Calculated properties

At the r2SCAN level, tetragonal Hf2Co (I4/mcm, no. 140) shows a formation energy of -0.21 eV per atom. At the PET-OMat-S (machine-learned potential) level, tetragonal Al4Ru5 (I4/mmm, no. 139) shows a formation energy of -0.05 eV per atom. According to HSE06+D3(BJ), monoclinic Hf2WS2Se4 (Cm, no. 8) has a density of states within about 0.2 eV of the Fermi level of 0.266 states/eV per atom. According to PBEsol, hexagonal RaIrNiSe6 (P-6m2, no. 187) has a density of states within about 0.2 eV of the Fermi level of 0.496 states/eV per atom. According to LDA, cubic Hf3Sn (Pm-3m, no. 221) has a density of states within about 0.2 eV of the Fermi level of 1.043 states/eV per atom, a mean Fermi velocity of 3.260 10⁵ m/s, a shear modulus (Hill average) of 50.06 GPa, a Young's modulus (Hill average) of 132.9 GPa, an elastic constant C11 of 156.1 GPa and an elastic constant C12 of 113.8 GPa. According to PET-MAD-S 1.6 (machine-learned potential), hexagonal ScCuPb (P-62m, no. 189) ((10-10) in-plane biaxial strain of -1.6%) has a volume of 19.6 Å³ per atom. According to HSE06, monoclinic C12H28NiP2Se4 (P2_1/c, no. 14) (at 3 GPa) has a calculated smallest direct gap of 3.031 eV. In experiments on RbFeCl3 (P63/mmc), the ordered moment is 2 μB (for Fe, 1.6 K, neutron powder diffraction). According to LDA+U, cubic RbFeCl3 (Pm-3m, no. 221) has a largest spin moment on one atom of 3.590 μB.